{"compound": "CaAgSb", "space_group": "Pnma", "method": "r2SCAN", "mean atomic volume [Å³/atom]": 25.0, "observed": "volume 24.75 Å³/atom (diffraction)"}
{"compound": "K2CeCu2S4", "space_group": "C2/m", "method": "PET-OMat-S (machine-learned potential)", "mean atomic volume [Å³/atom]": 22.9}
{"compound": "SiGe", "space_group": "Cm, monoclinic", "method": "PBEsol", "mean atomic volume [Å³/atom]": 21.4}
{"compound": "Mn3FeCo10", "space_group": "Pm, monoclinic", "method": "r2SCAN", "remark": "doubtful", "mean atomic volume [Å³/atom]": 11.5}
{"compound": "Ge2TeSeS5", "space_group": "Cm, monoclinic", "method": "r²SCAN+rVV10", "mean atomic volume [Å³/atom]": 22.0}
{"compound": "Zr5FePt2", "space_group": "Pbam, orthorhombic", "method": "PET-OMat-S (machine-learned potential)", "mean atomic volume [Å³/atom]": 19.8}
{"compound": "YSc5Ni2Zn4", "space_group": "C2/m, monoclinic", "method": "r2SCAN", "mean atomic volume [Å³/atom]": 18.1}
{"compound": "Cs5AuAs2", "space_group": "R-3m, rhombohedral", "method": "PET-OMAD-S (machine-learned potential)", "mean atomic volume [Å³/atom]": 37.9}
{"compound": "Ti4Rh4AsP3", "space_group": "P-43m, cubic", "method": "vdW-DF3-opt2", "mean atomic volume [Å³/atom]": 15.9}
{"compound": "Li4OBr2", "space_group": "I4/mmm", "method": "HSE06", "mean atomic volume [Å³/atom]": 15.0}
{"compound": "MgHgSi2P4", "space_group": "I-4, tetragonal", "method": "LDA", "mean atomic volume [Å³/atom]": 20.4}
{"compound": "Ti3Co3Ni2Al2", "space_group": "C2/m, monoclinic", "method": "PBEsol", "mean atomic volume [Å³/atom]": 12.3}
{"compound": "InSb3Se6", "space_group": "P21/m, monoclinic", "method": "PBEsol", "mean atomic volume [Å³/atom]": 26.8}
{"compound": "Mo3Re2S7Te3", "space_group": "Cm, monoclinic", "method": "rVV10", "mean atomic volume [Å³/atom]": 21.0}
{"compound": "KGeO6I", "space_group": "P312", "method": "r2SCAN", "mean atomic volume [Å³/atom]": 14.7}
{"compound": "HgSiO3", "space_group": "R-3c, rhombohedral", "method": "PBEsol", "mean atomic volume [Å³/atom]": 9.6}
{"compound": "HfNb2C3", "space_group": "P-3m1, trigonal", "method": "r²SCAN+SOC", "mean atomic volume [Å³/atom]": 11.6}
{"compound": "ScSi", "space_group": "Pnma", "method": "r2SCAN", "mean atomic volume [Å³/atom]": 18.1}
{"compound": "Ag8Cu", "space_group": "C2/m, monoclinic", "method": "WC", "mean atomic volume [Å³/atom]": 16.4}
{"compound": "InAlGa4PAs5", "space_group": "Cm, monoclinic", "method": "WC", "mean atomic volume [Å³/atom]": 23.6}
{"compound": "Hf3ZrPt4Al2Bi2", "space_group": "C2, monoclinic", "method": "PET-MAD-S 1.6 (machine-learned potential)", "mean atomic volume [Å³/atom]": 21.2}
{"compound": "TlLaIn2Cl6", "space_group": "R3", "method": "PBEsol", "mean atomic volume [Å³/atom]": 33.6}
{"compound": "SrPS4", "space_group": "P-1, triclinic", "method": "r²SCAN+rVV10", "mean atomic volume [Å³/atom]": 24.8}
{"compound": "rock salt strontium telluride", "space_group": "Fm-3m, cubic", "method": "MACE-MPA-0 (machine-learned potential)", "mean atomic volume [Å³/atom]": 37.9}